- F6 N1 S2 Sb1 in C2/m: HSE06+D3 (remark: doubtful: two programs disagree under rev-vdW-DF2) b 6.791 Å, shortest N nearest-neighbour distance 1.474 Å, longest center-to-vertex distance in the N coordination polyhedron 1.474 Å; vs lab value: a = 9.74, b = 6.644, c = 5.334 Å (single crystal, 183.2 K, single-crystal X-ray diffraction, on the paper's own axes)
- C6F6 in P21/c: r2SCAN+D3(BJ) (remark: doubtful: two programs disagree under rVV10) b 3.614 Å
- beta-tin(II) selenide, (001) in-plane biaxial strain of +1.5%: r2SCAN+rVV10 (remark: doubtful) b 11.97 Å
- C6H22F4N2Sn in P-1: r2SCAN+D3(BJ) (remark: doubtful) b 6.290 Å
- GaBr2 in C2/m: r2SCAN+rVV10 (remark: doubtful: two programs disagree under rev-vdW-DF2) b 7.530 Å
- HBr phase III in Cmc21: r2SCAN+D3(BJ) b 5.243 Å, crystal density 3.060 g/cm3, ⟨dNN⟩ 1.450 Å, closest interatomic contact involving hydrogen 1.450 Å; vs lab value: a = 6.12, b = 5.44, c = 5.614 Å (diffraction, on the paper's own axes); HBr (cubic, Fm-3m): density = 2.78 g/cm³ (100 K)
- C17H22B10 in P-1, at 1 gigapascals: rVV10 b 11.52 Å, crystal density 1.338 g/cm3, ⟨dNN⟩ 1.170 Å, shortest H nearest-neighbour distance 1.085 Å, longest center-to-vertex distance in the H coordination polyhedron 1.190 Å; vs lab value: C17H22B10 (P-1): a = 6.971, b = 11.76, c = 12.98 Å (single crystal, 293 K, single-crystal X-ray diffraction, on the paper's own axes)
- C8H10N2O3 in Cc: r2SCAN+D3(BJ) (remark: doubtful: two programs disagree under rVV10) b 8.589 Å; vs lab value: a = 14.15, b = 9.285, c = 8.108 Å (single crystal, 223 K, single-crystal X-ray diffraction, on the paper's own axes)
- B2ClBr5 in Pm: HSE06+D3 (remark: doubtful: two programs disagree under rev-vdW-DF2) b 7.196 Å
- Y-Ta-Co compound Y2TaCo2 in Immm: r2SCAN b 5.485 Å, unit-cell parameter c 9.181 Å, crystal density 8.249 g/cm3, ⟨dNN⟩ 2.604 Å, shortest Ta nearest-neighbour distance 2.467 Å, longest center-to-vertex distance in the Ta coordination polyhedron 2.467 Å
- Ca1 F6 Te1 in C2/m: r2SCAN b 6.133 Å, crystal density 3.076 g/cm3, angle between the a and c axes of the conventional cell 125.2 deg
- C10H24Cu2N4O8 in P-1, at 1 gigapascals: r2SCAN+D3(BJ) (remark: not the ground state; doubtful: two programs disagree under rVV10) b 8.073 Å, unit-cell parameter c 8.069 Å
- C10H10F6IN2P in C2/m: r2SCAN+D3(BJ) (remark: doubtful: two programs disagree under rVV10) b 6.578 Å; vs lab value: a = 13.683, b = 6.749, c = 8.405 Å (single crystal, 170 K, single-crystal X-ray diffraction, on the paper's own axes)
- O8 Pb1 S2 in C2/m: r2SCAN+rVV10 (remark: doubtful: two programs disagree under rev-vdW-DF2) b 6.087 Å
- C10H12As2 in P-1: r2SCAN+D3(BJ) (remark: doubtful: two programs disagree under rVV10) b 7.483 Å
- F5 N2 P1 in Immm: HSE06+D3 (remark: doubtful: two programs disagree under rev-vdW-DF2) b 8.040 Å, unit-cell parameter c 8.337 Å
- CH4N2Te in P2_12_12, at 0.5 gigapascals: r2SCAN+D3(BJ) b 8.008 Å, unit-cell parameter c 6.072 Å, crystal density 2.695 g/cm3, ⟨dNN⟩ 1.188 Å
- CH4N2Se in Pmc2_1, at 1 gigapascals: HSE06+D3 (remark: doubtful: two programs disagree under rVV10) b 5.646 Å, unit-cell parameter c 7.312 Å
- F6 N1 O2 Sb1 in Cmmm, at 4 gigapascals: HSE06+D3 (remark: doubtful: two programs disagree under rev-vdW-DF2) b 6.518 Å, (V − V0)/V0 -15.43 %; vs lab value: F6 N1 O2 Sb1 (Cmmm): a = 6.812, b = 7.352, c = 5.566 Å (150 K, X-ray diffraction, on the paper's own axes)
- Bi2 Cu1 F1 S3 in P2_1/m, uniaxially strained by +1% along [010]: PBEsol b 3.930 Å